gray tin (tin) / LDA (remark: doubtful) / density of electronic states g(E) within roughly 0.2 eV on either side of the Fermi level: 0.053 states/eV per atom
tetragonal HfRuPtSi₂ in I4̄m2, no. 119 / GGA-PBE / density of electronic states g(E) within roughly 0.2 eV on either side of the Fermi level: 0.364 states/eV per atom
tetragonal SnGe₄Pb in I4̄m2, no. 119 / r²SCAN / density of electronic states g(E) within roughly 0.2 eV on either side of the Fermi level: 0.092 states/eV per atom
CsCl-type HfRu / GGA-PBEsol / density of electronic states g(E) within roughly 0.2 eV on either side of the Fermi level: 0.214 states/eV per atom / mean Fermi velocity ⟨v_F⟩: 6.685 10⁵ m/s / shear modulus (VRH average): 105.5 GPa / modulus of elasticity (Hill average): 272.1 GPa / elastic stiffness coefficient c11: 407.7 GPa / elastic stiffness coefficient c12: 120.1 GPa
TiAg3 in I4/mmm / LAK / density of electronic states g(E) within roughly 0.2 eV on either side of the Fermi level: 0.499 states/eV per atom / mean Fermi velocity ⟨v_F⟩: 3.922 10⁵ m/s / spin polarization near E_F: 12.02 % / highest spin magnetic moment among all atomic sites: 0.680 Bohr magnetons
TaHf2N3 in P-6m2 / LDA / density of electronic states g(E) within roughly 0.2 eV on either side of the Fermi level: 0.567 states/eV per atom
rock-salt niobium monocarbide in Fm3̄m, no. 225 / r²SCAN / density of electronic states g(E) within roughly 0.2 eV on either side of the Fermi level: 0.352 states/eV per atom / mean Fermi velocity ⟨v_F⟩: 8.495 10⁵ m/s / orientationally averaged unscreened plasma frequency: 7.633 eV / orientation-averaged ρλ product: 7.217 10⁻¹⁶ Ω m²
tetragonal VTaNbC₃ in I4mm, no. 107, at the lattice parameters of TiTaNbC₃ / GGA-PBEsol / density of electronic states g(E) within roughly 0.2 eV on either side of the Fermi level: 0.429 states/eV per atom / orientationally averaged unscreened plasma frequency: 5.603 eV / free-carrier plasma energy in the ab plane: 6.437 eV / ħω_p,c: 3.366 eV / orientation-averaged ρλ product: 8.978 10⁻¹⁶ Ω m² / basal-plane ρλ: 6.937 10⁻¹⁶ Ω m²
orthorhombic ordered W₀.₅Mo₀.₅C in Imm2, no. 44 / GGA-PBEsol / density of electronic states g(E) within roughly 0.2 eV on either side of the Fermi level: 0.181 states/eV per atom / mean Fermi velocity ⟨v_F⟩: 5.472 10⁵ m/s / orientationally averaged unscreened plasma frequency: 3.792 eV / orientation-averaged ρλ product: 19.66 10⁻¹⁶ Ω m²
B2 W₀.₅Mo₀.₅ / GGA-PBEsol / density of electronic states g(E) within roughly 0.2 eV on either side of the Fermi level: 0.518 states/eV per atom / mean Fermi velocity ⟨v_F⟩: 6.434 10⁵ m/s / orientationally averaged unscreened plasma frequency: 7.681 eV / orientation-averaged ρλ product: 6.961 10⁻¹⁶ Ω m²
Ti in P6/mmm, at 4 GPa / GGA-PBEsol / density of electronic states g(E) within roughly 0.2 eV on either side of the Fermi level: 0.945 states/eV per atom / mean Fermi velocity ⟨v_F⟩: 2.404 10⁵ m/s / orientationally averaged unscreened plasma frequency: 3.490 eV / free-carrier plasma energy in the ab plane: 3.478 eV / ħω_p,c: 3.516 eV / orientation-averaged ρλ product: 12.69 10⁻¹⁶ Ω m²; vs measured: Ti (P63/mmc) at ambient pressure: plasma energy 2.52 eV (Drude fit by eye to infrared optical constants)
trigonal TaVN in P3m1, no. 156, at the lattice parameters of TaNbN / r²SCAN / density of electronic states g(E) within roughly 0.2 eV on either side of the Fermi level: 0.539 states/eV per atom / mean Fermi velocity ⟨v_F⟩: 4.237 10⁵ m/s / orientationally averaged unscreened plasma frequency: 4.646 eV / free-carrier plasma energy in the ab plane: 4.557 eV / ħω_p,c: 4.819 eV / orientation-averaged ρλ product: 11.12 10⁻¹⁶ Ω m²